Simulation summary

A neutral vacant Cd site in ordered CdTe0.5Se0.5 (space group P-4m2) was studied in r²SCAN+rVV10, where its change in total cell magnetization due to one vacancy equals 0.00 μB.
Within HSE, Mg2CdZn2S5 (space group Cmc21) is found to have a theoretical Eg of 3.46 eV.
Within r²SCAN, Rb2EuF5 (space group Pnma) is found to have a crystallographic density Dx of 4.75 g/cm3, an energy above the lowest-energy combination of other phases of -27 meV per atom and a cohesive energy Ec of 4.51 eV/atom.
Tl6TeO6 (space group R-3) was studied in r²SCAN, where its crystallographic density Dx equals 9.50 g/cm3, its energy above the lowest-energy combination of other phases equals -40 meV per atom and its cohesive energy Ec equals 3.37 eV/atom.
Co incorporated on the Y sublattice in M'-type YTaO4 was studied in r²SCAN, against HSE06's band edges, where its donor level below the CBM equals 4.73 eV, its acceptor level above the VBM equals 2.07 eV and its ionization energy of the deepest defect level, measured from the nearer band edge equals 2.07 eV.
Cu2TiS4 (space group Imma) was studied in r²SCAN, where its crystallographic density Dx equals 4.05 g/cm3, its energy above the lowest-energy combination of other phases equals 46 meV per atom, its cohesive energy Ec equals 4.22 eV/atom and its DOS at the Fermi level equals 0.18 per eV per atom.
Within r²SCAN, Zr3Cu4Si2 (space group P-62m) is found to have a formation energy per atom of -0.56 eV/atom.
Within r²SCAN, TbNi4Cd (space group F-43m) (remark: 4f moments left out; the magnetic order is undecided) is found to have a total magnetic moment per atom of 0.11 μB/atom.
Within r²SCAN+rVV10, a (101)-oriented surface of In2AlP3 (space group I-4m2) (remark: may be polar) is found to have a surface formation energy of 1.21 J m-2.
Within r²SCAN, a (120)-oriented surface of ZnTiTa2O8 (space group P2) is found to have a surface formation energy of 1.27 J m-2.
D023 MnPd3 was studied in r²SCAN, where its average volume per atom equals 14.9 Å3/atom. Experiment gives it a volume of 14.83 Å³/atom (diffraction).
Within r²SCAN, Hf4NiIr (space group I422) (remark: the magnetic order is undecided) is found to have a total magnetic moment per atom of 0.08 μB/atom.